First-principles data

| Formula | Space group | System | Functional | Remark | Result | experiment |
|---|---|---|---|---|---|---|
| TiCu | Amm2, no. 38 | - | DFT (PBE) | - | DOS within ~0.2 eV of EF 1.051 states/eV per atom | - |
| A15 triniobium germanide | - | +2% biaxial strain in the (110) plane | r2SCAN meta-GGA | - | cell volume per atom 17.3 Å^3/atom | unstrained Nb3Ge (Pm-3n): volume = 17.25 Å³/atom (diffraction) |
| ordered In0.2Ga0.8N | R3m, no. 160 | - | DFT (PBEsol) | - | cell volume per atom 12.4 Å^3/atom | - |
| PbSrHf2O6 | P4/mmm, no. 123 | at 3 GPa | PET-OMat-S (machine-learned potential) | - | C44 76.83 GPa | - |
| Na2LiNi3O6 | P-1 | -3% biaxial strain in the (010) plane | PET-OMat-S (machine-learned potential) | - | cell volume per atom 9.4 Å^3/atom | - |
| ordered Mg0.5Zn0.5O | P3m1, no. 156 | -1.5% uniaxial strain along [11-20] | DFT (PBEsol) | - | low-frequency dielectric constant 7.5 | - |
| TiSO5 | Pnma, no. 62 | +0.8% biaxial strain in the (001) plane | DFT (PBEsol) | - | length of lattice vector a 11.20 Å; cell length b 5.297 Å; c-axis length 6.538 Å; crystal density 2.739 g/cc; ⟨dNN⟩ 1.563 Å; d_min(S–first shell) 1.464 Å | TiSO5 (Pnma): a = 10.953, b = 5.152, c = 6.426 Å (298 K, diffraction, on the paper's own axes); unstrained TiSO5 (orthorhombic, Pmn21): density = 2.96 g/cm³ |
| CdZn2S2Se | P3m1, no. 156 | - | DFT (PBEsol) | - | directionally averaged hole effective mass (harmonic mean) 0.297 m₀ | - |
| Sc2InBN4 | P2/m | - | PET-MAD-S 1.6 (machine-learned potential) | - | minimum optical phonon frequency ω_min at the Γ point (imaginary modes negative) -118.3 cm⁻¹ | - |
| CuGaSSe | Cc, no. 9 | -1.2% biaxial strain in the (100) plane | r2SCAN meta-GGA | - | calculated band-gap energy 0.72 eV | unstrained CuGaSSe (I-42d): optical gap = 1.92 eV (temperature not clearly stated, probably 77 K, absorption) |
| LuNi9Hg2 | P4/mbm | - | DFT (PBE) | - | cell volume per atom 13.5 Å^3/atom | - |
| Ta2Nb3C5 | C2/m | on the lattice of Ta2Nb3N5 | DFT-LDA | - | DOS within ~0.2 eV of EF 0.321 states/eV per atom | - |
| ordered Mg0.25Zn0.75O | P3m1, no. 156 | -2.25% biaxial strain in the (10-10) plane | PBE0@PBE | - | calculated Eg (direct) 3.565 eV | Mg0.25Zn0.75O (alloy, wurtzite, P63mc): band gap = 3.8 eV (film, 300 K, optical absorption) |
| Rb2TeF6 | Fm-3m, no. 225 | - | DFT (PBEsol) | - | cell volume per atom 18.8 Å^3/atom | - |
| Cu3GeO4 | Cm, no. 8 | at 6 GPa | rev-vdW-DF2 | - | length of lattice vector a 4.704 Å; cell length b 4.004 Å; c-axis length 8.831 Å; crystal density 6.716 g/cc; ⟨dNN⟩ 1.948 Å; d_min(Ge–first shell) 1.928 Å | - |
| AuScAg2 | Fm-3m | - | DFT (PBEsol) | without LO-TO splitting | ω_max(Γ) 213 cm⁻¹ | - |
| InGaAl2O6 | P-3m1, no. 164 | - | SCAN | - | electron band mass 0.30 m₀ | - |
| Cd3S2Se | I-4m2 | - | DFT-LDA | - | formation energy from the elements -0.62 eV atom⁻¹ | - |
| InAl2BP4 | P3m1, no. 156 | - | optB88-vdW | doubtful: the gap is so narrow that the bands may be crossed or inverted | calculated band-gap energy 0.09 eV | - |
| InBSb2 | P3m1, no. 156 | at 6 GPa | SevenNet-l3i5 (machine-learned potential) | - | cell volume per atom 21.6 Å^3/atom | - |
| RuCoNi2Si8 | R3m, no. 160 | at 6 GPa | r2SCAN meta-GGA | - | DOS within ~0.4 eV of EF 0.230 states/eV per atom | - |
| Nb2CN | P4/mmm, no. 123 | - | DFT (PBE) | - | cell volume per atom 11.0 Å^3/atom | - |
| copper aluminium ditelluride (CuAlTe2) | P3m1, no. 156 | -1% biaxial strain in the (0001) plane | PET-OMAD-S (machine-learned potential) | without LO-TO splitting | ω_max(Γ) 366 cm⁻¹ | - |
| corundum-type gallium sesquioxide | - | - | DFT-LDA | - | directionally averaged hole effective mass (harmonic mean) 1.354 m₀ | - |